Simulation summary

| Compound | Space group | Case | measured | Functional | Remark | Result |
|---|---|---|---|---|---|---|
| CaGd4O7 | No. 2 | interstitial O (O_i) | - | r2SCAN | - | interstitial oxygen binding energy -0.30 eV; relaxation volume of one O interstitial 2.6 Å³; change in the cell's net magnetic moment due to a single oxygen interstitial 0.00 Bohr magnetons |
| Li8Au | No. 139 | - | - | r2SCAN | - | computed band gap E_g 0.00 eV |
| In3GeO6 | R-3 | - | - | r2SCAN | - | computed band gap E_g 1.28 eV |
| SbI3Cl8 | No. 2 | - | - | HSE06 | - | computed direct band gap 2.21 eV; computed E_gap with SO coupling 2.13 eV |
| AgZn2AlS4 | No. 121 | - | - | DD-RSH-CAM with spin-orbit coupling | - | computed DD-RSH-CAM minimum direct gap minus fundamental gap 0.00 eV |
| scheelite gadolinium vanadate | - | neutral vanadium monovacancy (v_V) | - | r2SCAN+U | - | net magnetic moment of the vacancy supercell relative to the pristine supercell 1 Bohr magnetons |
| Y2Te5 | No. 63 | - | - | r2SCAN+rVV10 | - | exfoliation energy per unit area 23.1 meV/Å^2 |
| Ba3Sr4O7 | No. 71 | - | - | r2SCANh | - | computed direct band gap 3.65 eV; volumetric mass density 5.50 g/cm3; E_hull (compound itself excluded from the hull) 37 meV atom⁻¹ |
| Ca3V2O7 | No. 36 | - | - | r2SCAN | the magnetic order is undecided | highest magnetic moment on any atom 0.85 Bohr magnetons; μ_0M_s 0.17 T |
| MgAg3In3 | No. 148 | - | - | r2SCAN | - | formation energy from the elements -0.09 eV/atom |
| Zr2Sn | No. 139 | - | - | r2SCAN | - | atomic volume 22.9 Å³/atom |
| Zr2SiAs3(001) | No. 115 | sites: 1 | - | RPA, on RPBE's structures | - | ΔE_H* (RPA) -0.33 eV |
| Cu2GaAlTe4 | No. 82 | - | Cu2GaAlTe4 (alloy, I-42d): band gap = 1.42 eV (nanostructure) | DD-r2SCANH with spin-orbit coupling | - | computed band gap E_g 1.34 eV |
| Tb3GaO6 | No. 36 | - | - | r2SCAN | - | volumetric mass density 7.95 g/cm3; E_hull (compound itself excluded from the hull) -6 meV atom⁻¹ |
| CsGaO2 | No. 227 | - | - | r2SCAN | - | volumetric mass density 5.24 g/cm3; E_hull (compound itself excluded from the hull) 38 meV atom⁻¹; atomization energy per atom 4.26 eV/atom |
| LiBeAs | P4/nmm | - | - | HSE06 | - | computed band gap E_g 1.58 eV |